Simulation summary

[AM05] orthorhombic ordered Mg0.75Zn0.25O (Cmmm, orthorhombic), biaxially strained by +2.4% in the (001) plane, cell otherwise fixed: strain energy per atom = 12.49 meV/atom, mean in-plane stress σ∥ (positive = tensile) = 8.401 GPa
[r²SCAN] CsCuI3 (P63/mmc) (remark: doubtful: it includes the strain energy of another functional's geometry): formation enthalpy = -0.91 eV per atom
[GGA-PBE] hexagonal PdCoNi2 (P-6m2, hexagonal): magnetic moment = 0.84 μB per atom
[GGA-PBEsol] trigonal Hg3STe2 (P3m1, trigonal): lattice parameter a = 4.465 Å, cell parameter along the c axis = 10.94 Å, mass per unit volume = 7.816 g/cm3, average distance from each atom to its closest neighbor = 2.684 Å, shortest bond length from S to its first coordination sphere = 2.538 Å, distance from S to its farthest first-shell neighbor = 2.661 Å
[r2SCAN+D3(BJ)] trigonal MgCdPI (P3m1, trigonal), biaxially strained by +1% in the (0001) plane, cell otherwise fixed: calculated smallest direct gap = 0.823 eV
[GGA-PBE] β-quartz GeO2: mass per unit volume = 3.476 g/cm3, average distance from each atom to its closest neighbor = 1.743 Å, lattice parameter a = 5.407 Å, cell parameter along the c axis = 5.922 Å, ⟨d⟩ from the Ge site to its 4 NNs = 1.743 Å [measured: GeO2 (rutile structure, P42/mnm): density = 6.279 g/cm³ (298 K)]
[GGA-PBE] B2 RuAl (Pm-3m, cubic), +1.2% (001) biaxial strain: V/N = 13.7 Å3/atom [measured: unstrained RuAl (Pm-3m): volume = 13.39 Å³/atom (diffraction)]
[GGA-PBEsol] orthorhombic Sr2ZrHfO6 (Pmm2, orthorhombic) (remark: doubtful): hole eff. mass (directional harmonic avg.) = 1.361 m0
[RPBE] trigonal TaMoS3Se (P3m1, trigonal), +2% [1-100] uniaxial strain, lateral dimensions fixed: density of electronic states g(E) within roughly 0.2 eV on either side of the Fermi level = 0.416 states/eV per atom
[GFN1-xTB (tight binding)] monoclinic SnGeSi4N8 (Pm, monoclinic): bulk modulus K = 147 GPa
[r²SCAN] monoclinic ordered GeS0.25Se1.75 (C2, monoclinic), +1.5% (010) biaxial strain: calculated smallest direct gap = 2.285 eV
[r²SCAN] orthorhombic TiPtSi (Pnma, orthorhombic): V/N = 14.7 Å3/atom
[SevenNet-0 (machine-learned potential)] monoclinic In4Ga2PAs5 (C2, monoclinic) (remark: without LO-TO splitting): highest optical phonon frequency at Γ = 299 cm^-1
[GLLB-SC] cubic perovskite BaSnO3 (remark: doubtful): hole eff. mass (directional harmonic avg.) = 1.238 m0
[SCAN] monoclinic Ni3Ag3Sn2 (Pm, monoclinic): density of electronic states g(E) within roughly 0.2 eV on either side of the Fermi level = 0.503 states/eV per atom
[SevenNet-l3i5 (machine-learned potential)] GaAlPSb (R3m) (remark: without LO-TO splitting): highest optical phonon frequency at Γ = 378 cm^-1
[GGA-PBEsol] InAlP2 (P-4m2), +0.8% uniaxial strain along [001]: minimum optical phonon frequency ω_min at the Γ point (imaginary modes negative) = 96.90 cm^-1, average high-frequency dielectric constant = 9.556
[PBE0] H4PF (P63mc): calculated smallest direct gap = 7.070 eV
[MACE-MPA-0 (machine-learned potential)] Al3Nb3C4 (P3m1) (remark: without LO-TO splitting): highest optical phonon frequency at Γ = 620 cm^-1
[GGA-PBEsol] AlSb (Cmcm), -1.5% uniaxial strain along [010]: minimum optical phonon frequency ω_min at the Γ point (imaginary modes negative) = 64.39 cm^-1
[GGA-PBEsol] tetragonal Fe2CoNi (I-4m2, tetragonal), uniaxial [110] strain of -2.4%: mean lateral strain ε_lat = 0.697 %
[PBE+U] trigonal Rb2Mn2Ge2O7 (P-31m, trigonal): V/N = 14.1 Å3/atom
[GGA-PBEsol] hexagonal BaSi2 (P6/mmm, hexagonal): formation enthalpy = -0.42 eV per atom [measured: BaSi2 (Pnma): formation enthalpy = -140 kJ/mol (powder, Knudsen effusion vapour pressures)]
[GGA-PBE] CuInTe2 (C2/m), -1% biaxial strain in the (100) plane: V/N = 25.0 Å3/atom [measured: unstrained CuInTe2 (I-42d): volume = 29.33 Å³/atom (diffraction)]